HSE06 hybrid DFT run on Ni(CN)2 in #12 finished: calculated min. direct gap = 3.40 eV; vs observed: Ni(CN)2 (I41/amd): band gap = 2.0 eV (powder, diffuse reflectance edge)
HSE06 hybrid DFT run on RbNaTiO3 in #63 finished: calculated min. direct gap = 5.40 eV
r2SCAN+U run on SrCrO3 in P3121 finished: calculated min. direct gap = 0.65 eV
r2SCAN meta-GGA run on Be2AlVN4 in #7 finished: calculated min. direct gap = 3.15 eV
HSE06 hybrid DFT run on Rb2RhH5 in #63 finished: calculated min. direct gap = 2.45 eV
HSE06 hybrid DFT run on Sr2CoO3Cl in #107 finished: calculated min. direct gap = 3.44 eV, crystallographic density Dx = 4.42 g/cc
HSE06 hybrid DFT run on Na2CrO3 in #36 finished: calculated min. direct gap = 3.17 eV
rev-vdW-DF2 run on As2SeS in #1 finished: calculated min. direct gap = 0.85 eV
HSE06 hybrid DFT run on SrLu2ZnO5 in #140 finished: calculated min. direct gap = 5.09 eV
r2SCAN meta-GGA run on CuZnO2 in #115 finished: calculated min. direct gap = 1.12 eV
HSE06 hybrid DFT run on CdInGaTe4 in I-4 finished: calculated min. direct gap = 1.83 eV
HSE06 hybrid DFT run on BaCuScSe3 in #63 finished: calculated min. direct gap = 1.77 eV, crystallographic density Dx = 5.53 g/cc, ΔE vs. competing phases = -45 meV atom⁻¹
GGA-PBE run on AgHgAsS3 in Cc finished: calculated min. direct gap = 1.29 eV; vs observed: optical gap = 1.9 eV (at an unstated temperature)
r2SCAN meta-GGA run on KTlFe2O4 in #148 finished: calculated min. direct gap = 2.70 eV
HSE06 hybrid DFT run on TlCd2SbTe4 in R-3m finished: calculated min. direct gap = 1.15 eV
GGA-PBE run on kesterite Cu2ZnSiSe4 finished: calculated min. direct gap = 0.53 eV; vs observed: Cu2ZnSiSe4 (wurtz-stannite, Pmn21): smallest direct gap = 2.35 eV (300 K)
HSE06 hybrid DFT run on Fr4Sn2S5 in #8 finished: calculated min. direct gap = 3.12 eV
HSE06 hybrid DFT run on BaO in #194 finished: calculated min. direct gap = 3.49 eV; vs observed: BaO (NaCl type, Fm-3m): smallest direct gap = 3.98 eV (single crystal, 2 K, direct gap at X point)
r2SCAN+U run on β-FeMoO4 finished: calculated min. direct gap = 1.62 eV
HSE06 hybrid DFT run on Ba2GeSe4 in P21/m finished: calculated min. direct gap = 2.35 eV
HSE06 hybrid DFT run on RbZnBr3 in #221 finished: calculated min. direct gap = 1.93 eV
HSE06 hybrid DFT run on AgP2 in #14 finished: calculated min. direct gap = 1.36 eV, crystallographic density Dx = 4.94 g/cc, ΔE vs. competing phases = 0 meV atom⁻¹; vs observed: density = 5.01 g/cm³
HSE06 hybrid DFT run on Bi2O2S in #139 finished: calculated min. direct gap = 2.36 eV
HSE06 hybrid DFT run on K2Au2SnS4 in #2 finished: calculated min. direct gap = 2.91 eV